We ran HSE06 on orthorhombic Ag-Cu compound AgCu5 (Cmmm, #65) (remark: without LO-TO splitting) and found that its top zone-centre optical mode is 217 cm^-1.

When orthorhombic Y2Se2Te (Immm, #71) is calculated with PBEsol (remark: without LO-TO splitting), the top zone-centre optical mode is 199 cm^-1.

We ran HSE06 on trigonal TiRu2CN2 (P-3m1, #164) and found that its modulus of rigidity (Hill average) is 73.56 GPa, its aggregate Young's modulus Y (VRH) is 202.0 GPa, its elastic stiffness constant C11 is 565.1 GPa, its elastic stiffness constant C12 is 226.5 GPa, its elastic stiffness constant C13 is 168.5 GPa and its elastic stiffness constant C33 is 288.6 GPa.

When cubic Sc-Pd-Ni compound ScPdNi4 (F-43m, #216) is calculated with SCAN+rVV10, the volume is 12.4 Å³ per atom.

We ran r2SCAN+D3(BJ) on rhombohedral MgTe (magnesium telluride) (R-3m, #166) and found that its volume is 32.9 Å³ per atom. When MgTe (P63mc) is measured, the volume is 33.00 Å³/atom (diffraction).

We ran SevenNet-0 (machine-learned potential) on trigonal Mg2HgSSe2 (P3m1, #156) and found that its lowest zone-centre optic mode frequency (negative when imaginary) is 28.53 cm^-1.

When monoclinic Y-Sc-Ag compound YScAg4 (C2/m, #12) is calculated with HSE06, the Θ_D (elastic) is 269.2 K.

We ran PBEsol+SOC on cubic V-Mo-Cr compound V2MoCr (Fm-3m, #225) and found that its N(E) within ~0.2 eV of E_F is 0.837 states/eV per atom.

When ScGa2AlN4 (R-3m) is calculated with OFR2, the calculated bandgap energy is 1.64 eV.

We ran r2SCAN+D3(BJ)-ATM on tetragonal Na2AlGaSe4 (sodium aluminum gallium selenide) (I-42m, #121) and found that its volume is 22.6 Å³ per atom.

We ran r2SCAN+SOC on AgInTe2 (I-42d) (-2.4% biaxial strain in the (100) plane) and found that its calculated lowest direct band-gap energy E_dir is 0.365 eV. Experiment gives unstrained AgInTe2 (I-42d) a smallest direct gap of 1.12 eV (300 K, absorption).

We ran PBEsol on rhombohedral KRhSe2 (potassium rhodium selenide) (R-3m, #166) and found that its lowest zone-centre optic mode frequency (negative when imaginary) is 102.0 cm^-1.

When tetragonal CuGaI4 (copper gallium iodide) (I-4, #82) (at 0.5 GPa) is calculated with r2SCAN, the volume is 36.1 Å³ per atom. Experimentally, CuGaI4 (I-4) at ambient pressure has a volume of 35.91 Å³/atom (diffraction).

We ran rMS-RPBEl on orthorhombic ZrTiSi2 (zirconium titanium silicide) (Pmn21, #31) (remark: doubtful: it includes the strain energy of another functional's geometry) and found that its heat of formation is -0.82 eV per atom.

When rhombohedral Mg4N2ClI (R-3m, #166) is calculated with PBEsol, the volume is 15.6 Å³ per atom.

When InGa2NAs2 (Imm2) is calculated with PET-OMAD-S (machine-learned potential), the incompressibility is 81 GPa.